In the lab, CuInTe2 (I-42d) shows a volume of 29.33 Å³/atom (diffraction). DFT-r2SCAN predicts that CuInTe2 (R3m) has a volume of 30 A^3/atom.
Experiment gives C (Fd-3m) a volume of 5.67 Å³/atom (diffraction). DFT (LDA) predicts that cubic diamond (C) has a volume of 6 A^3/atom.
SevenNet-l3i5 (machine-learned potential) predicts that Rh3Cd2Sb (P-3m1) has a volume of 17 A^3/atom.
PET-OMAD-S (machine-learned potential) gives Pd9AlSn2 (P-3m1) a volume of 15 A^3/atom.
DFT-HSE06 gives Ta2HfMoP4 (P3m1) a volume of 16 A^3/atom.
DFT (LDA) gives CdGa2S3Se (P1) a volume of 22 A^3/atom.
BLYP gives NaCa2CsCl6 (R3) a volume of 32 A^3/atom.
rigid-ion Morse (force field) gives SrCaSc4O8 (F-43m) a volume of 14 A^3/atom.
r²SCAN+SOC predicts that CaTi2N3 (Immm) has a volume of 12 A^3/atom.
DFT-HSE06 gives Li2MgZnSb2 (P-4m2) a volume of 23 A^3/atom.
PET-OMat-S (machine-learned potential) gives HfZrCSb (P-6m2) a volume of 18 A^3/atom.
In experiments on ScAlO3 (Pnma), the volume is 9.30 Å³/atom (293 K, diffraction). DFT-PBEsol gives ScAlO3 (R32) a volume of 10 A^3/atom.
DFT-PBEsol predicts that CsIrSe2 (R3m) has a volume of 25 A^3/atom.
DFT-r2SCAN gives Ga2AlPSb2 (P3m1) a volume of 26 A^3/atom.
MACE-MPA-0 (machine-learned potential) predicts that Pd3Si2 (R-3m) (-2.4% biaxial strain in the (0001) plane) has a volume of 14 A^3/atom.
DFT (LDA) predicts that InSeS2 (P1) has a volume of 24 A^3/atom.
PBEsol+D3 predicts that KHS (P21/m) (-2.4% biaxial strain in the (001) plane) has a volume of 21 A^3/atom.
rVV10 predicts that K2ThBr6 (P-31m) (-1% uniaxial strain along [11-20]) has a volume of 39 A^3/atom.
Stillinger-Weber (force field) gives Cd5SeTe4 (R3m) (-1% biaxial strain in the (0001) plane) a volume of 32 A^3/atom.
DFT-r2SCAN gives In4GaP3As2 (R3m) a volume of 26 A^3/atom.
BEEF-vdW gives NaInSTe (Cc) a volume of 33 A^3/atom.
DFT (LDA) gives V2Pt3Zn (P4/mmm) (+0.75% uniaxial strain along [001]) a volume of 14 A^3/atom.
DFT-r2SCAN gives LaHgPO (P4/nmm) a volume of 20 A^3/atom.
DFT-HSE06 gives Be2SSe (P-4m2) (at 2 GPa) a volume of 15 A^3/atom.
DFT-HSE06 predicts that Pb2Cd2S3Te (Pm) (+3% uniaxial strain along [010]) has a volume of 31 A^3/atom.
Experiment gives Au3Zn (Cmce) a volume of 16.26 Å³/atom (diffraction). DFT-PBEsol gives Au3Zn (P63/mmc) a volume of 16 A^3/atom.
DFT (LDA) gives Cd5HgSe4Te2 (P3m1) a volume of 29 A^3/atom.
DFT-PBEsol predicts that Al4PAs2Sb (R3m) has a volume of 24 A^3/atom.
PET-MAD-S 1.6 (machine-learned potential) gives NaCdP (F-43m) a volume of 21 A^3/atom.
DFT-r2SCAN predicts that SrThBr6 (R-3) (-2% biaxial strain in the (0001) plane) has a volume of 37 A^3/atom.
rVV10 gives Sr2SeBr2 (C2/m) a volume of 34 A^3/atom.
DFT (LDA) gives KNa5O2S (Cm) a volume of 20 A^3/atom.